Calculations on ZrSnSi2O8 in I-4 (+3% biaxial strain in the (001) plane) with MS-B86bl yield a me* of 0.45 m₀.
With PBEsol, we obtain for Ga5N2PAs2 in R3m a mean atomic volume of 17.4 Å^3/atom.
With DD-r2SCANH, we obtain for InAl5As4P2 in P3m1 (at 4 GPa) a calculated bandgap energy of 2.36 eV.
Calculations on MnFe2Al3 in #65 (at the lattice parameters of MnFe2Ga3) with PBEsol yield a net magnetization of 0.95 μB per atom.
With HSE06, we obtain for BaNbP2 in #166 an elastic-constant Debye temperature TD of 369.2 K.
With r2SCAN, we obtain for CsIBr in #12 (100% unlike-species pairs, C2/m ordering) (remark: doubtful) a directionally averaged hole effective mass (harmonic mean) of 2.143 m₀.
Calculations on Sc6Te2S in #12 with LDA (remark: doubtful: it includes the strain energy of another functional's geometry) yield a formation enthalpy of -1.13 eV/atom.
Calculations on Ba3CaHf2O8 in P-3m1 with GW (G0W0@HSE06) yield a calculated bandgap energy of 5.76 eV.
With PBEsol, we obtain for TiTaCo in #69 a density of states within about 0.2 eV of the Fermi energy of 1.151 states/eV per atom.
Calculations on TiNiPt2AlGa in #25 (0% unlike-species pairs, Pmm2 ordering) with r2SCAN yield a density of states within about 0.4 eV of the Fermi energy of 0.636 states/eV per atom.
With PBEsol, we obtain for La5V2O12 in C2/m (spins ferromagnetic) a calculated bandgap energy of 0.48 eV.
Calculations on MgRh2Zn3Si2 in #156 with HSE06 yield a density of states within about 0.2 eV of the Fermi energy of 0.156 states/eV per atom.
Calculations on CuAg2PCl6 in #146 with TM yield a calculated bandgap energy of 1.48 eV.
With r2SCAN, we obtain for MgTi3Cu4 in #166 a density of states within about 0.2 eV of the Fermi energy of 0.622 states/eV per atom, a spin polarization near the Fermi level of -0.93 %, an arithmetic mean of the Voigt and Reuss shear moduli of 45.56 GPa, a polycrystalline Young's modulus (Hill) of 121.6 GPa, a c11 of 206.1 GPa and a c12 of 91.63 GPa.
With MS1, we obtain for InB6N4As3 in Imm2 a density of states within about 0.4 eV of the Fermi energy of 0.049 states/eV per atom.
With MACE-MPA-0 (machine-learned potential), we obtain for Sc2FeCo3 in #166 a c44 of 46.79 GPa, a VRH Poisson's ratio of 0.329, an aggregate compressional wave velocity VP of 5.655 km s⁻¹, a polycrystalline shear wave velocity of 2.853 km s⁻¹ and an elastic-constant Debye temperature TD of 396.1 K.
Calculations on Cs2K3AuO2Te in #115 (at the lattice parameters of K3Rb2AuO2Te) with PBEsol yield a me* of 1.09 m₀.
With AM05, we obtain for CsYCdCl6 in #149 (remark: doubtful: it includes the strain energy of another functional's geometry) a formation enthalpy of -1.95 eV/atom.
Calculations on La2FeCoO6 in #148 with SOGGA yield a mean atomic volume of 11.1 Å^3/atom.
Calculations on Sr5LaN4 in #12 with PBEsol (remark: doubtful: the average over energy may be far from the value at the Fermi level itself, and can even change the other way) yield a density of states within about 0.2 eV of the Fermi energy of 0.315 states/eV per atom.
With r2SCAN, we obtain for InAl2 in #164 (biaxial ε∥ = -2%, (0001) plane) a lattice strain perpendicular to the (0001) planes of 1.906 %.
Calculations on PbNiO3 (lead nickelate) in #221 with HSE06 yield a mean atomic volume of 10.7 Å^3/atom.
With r2SCAN, we obtain for MgHgCd2Te4 in R3m (on the lattice of MgHgZn2Te4) a me* of 0.09 m₀.
With r2SCAN+D3(BJ), we obtain for WO2 (tungsten dioxide) in #88 a mean atomic volume of 11.0 Å^3/atom. Measurements on WO2 (P21/c) find a volume of 11.09 Å³/atom (diffraction).
Calculations on Cd3SeTe2 in #119 with PBEsol (remark: without LO-TO splitting) yield a highest-frequency Γ mode without LO–TO splitting of 168 cm⁻¹.
With OFR2, we obtain for Zr2VFe3 in #166 (all spins aligned parallel) a density of states within about 0.2 eV of the Fermi energy of 0.907 states/eV per atom, a spin polarization near the Fermi level of -25.17 % and a maximum local spin moment of 1.100 μB.
With r2SCAN, we obtain for Ta5NbC3 in #157 (at the lattice parameters of Hf5NbC3) a density of states within about 0.2 eV of the Fermi energy of 0.293 states/eV per atom.
With r2SCAN, we obtain for Y2S3 (yttrium(III) sulfide) in #70 a median photon energy of the optical transitions of 6.194 eV.
Calculations on Rb2CaSe2O8 in #166 (biaxial ε∥ = -0.75%, (0001) plane) with TASK yield a me* of 0.69 m₀.
Calculations on KMnBiCl6 in #149 with PET-OMat-S (machine-learned potential) yield an arithmetic mean of the Voigt and Reuss shear moduli of 6.02 GPa, a polycrystalline Young's modulus (Hill) of 15.85 GPa, a c11 of 31.87 GPa, a c12 of 17.24 GPa, a c13 of 9.03 GPa and a c33 of 13.31 GPa.
With PBEsol, we obtain for FeSi (iron monosilicide) in #194 (starting from the wurtzite structure) a calculated bandgap energy of 0.00 eV. Experiment gives FeSi (cubic B20, P213) a band gap of 0.07 eV (single crystal, infrared reflectivity).
Calculations on CsCaSbCl6 in #149 with PBEsol yield a mean atomic volume of 35.5 Å^3/atom.